Calculated properties

AuScS2 [R-3m] by r²SCAN (remark: doubtful) -> electron effective mass 0.42 m_0
CaPt3B2 [P6/mmm] by MS-PBEl -> E_f -0.57 eV atom⁻¹
D022 NbAl3, -1.6% biaxial strain parallel to (110) by HSE -> atomic volume 15.3 Å3/atom
HfPd2P2 [P-3m1] by HSEsol -> atomic volume 15.9 Å3/atom
TaMoCN [Pmn2_1] by r²SCAN -> mean density of states in a window of roughly ±0.2 eV centred on EF 0.350 states/eV per atom
SbSeBr [P3m1], lattice fixed to that of SbSeCl by r2SCAN+D3(BJ) -> theoretical VBM–CBM gap 0.94 eV; vs experiment: unstrained SbSeBr (Pnma): band gap 1.92 eV (single crystal, photoconductivity spectrum)
InSbS3 [C2/m] by LDA (VWN) -> theoretical VBM–CBM gap 1.00 eV
BiAlF6 [R-3], at 8 GPa by GGA-PBEsol -> atomic volume 11.8 Å3/atom
Mg2ZnN2 [I4/mmm], -2% axial strain in the [100] direction by vdW-DF-C09 -> strain energy 3.836 meV per atom, σ_uniaxial (tensile > 0) -5.138 GPa
Sc2CoAl8 [P4/mmm] by MACE-MPA-0 (machine-learned potential) -> E_f -0.47 eV atom⁻¹
TaNbC2 [Pmmn] by DFT-LDA -> mean density of states in a window of roughly ±0.2 eV centred on EF 0.318 states/eV per atom
LiYPdGe [F-43m] by PET-OMat-S (machine-learned potential) -> frequency of the lowest Γ-point optical mode (negative values denote imaginary frequencies) 126.8 cm^-1, κl,avg (300 K) 2.039 W m⁻¹ K⁻¹, directionally averaged lattice thermal conductivity at 300 K without isotope scattering 2.084 W m⁻¹ K⁻¹
Co3Si [P63/mmc], -2.4% uniaxial strain along [0001] by HSE -> mean density of states in a window of roughly ±0.2 eV centred on EF 0.473 states/eV per atom, strain energy 9.163 meV per atom, σ_uniaxial (tensile > 0) -12.14 GPa
β-TeO3, -1.5% axial strain in the [0001] direction by r²SCAN -> strain energy 1.792 meV per atom, σ_uniaxial (tensile > 0) -3.219 GPa
TiIr2In [I4/mmm] by BLYP -> atomic volume 16.8 Å3/atom
InBNP [Pmc2_1] by MACE-MPA-0 (machine-learned potential) -> E_f -0.11 eV atom⁻¹
Ag2Al2SSe3 [C2] by GGA-PBEsol (remark: without LO-TO splitting) -> highest Γ-point phonon frequency 411 cm^-1
Ta2Au [Fmmm] by r²SCAN -> mean density of states in a window of roughly ±0.2 eV centred on EF 0.572 states/eV per atom, mean Fermi speed 5.504 10⁵ m/s
Pb3SnS3Se [R3m] by optB88-vdW -> E_f -0.67 eV atom⁻¹
3R-NbS2 [R3m], sheared by +3% between the [11-20] and [0001] axes by PBEsol+DMFT -> long-time d-shell moment in the paramagnet (maximum over sites) 0.252 μ_B, instantaneous d-shell moment (maximum over sites) 1.690 μ_B, QP mass enhancement 1.185
KRbLaAsSe4 [P2/m] by GGA-PBEsol -> compression modulus 37 GPa
Pb2CdSnTe4 [R3m] by GGA-PBEsol -> atomic volume 31.1 Å3/atom
BaRhSbO6 [P312] by DFT-LDA -> net spin moment 0.22 Bohr magnetons per atom
NiSi [P6_3/mmc] by HSE (remark: without LO-TO splitting) -> highest Γ-point phonon frequency 368 cm^-1; vs experiment: NiSi (Pnma): highest zone-centre phonon 398 cm⁻¹ (film, Raman scattering at room temperature)